First-principles data

rev-vdW-DF2 run on PbTiO3 (R3m) finished: atomic volume = 12.5 Å³/atom; vs lab value: PbTiO3 (P4mm): volume 12.68 Å³/atom (298 K, diffraction)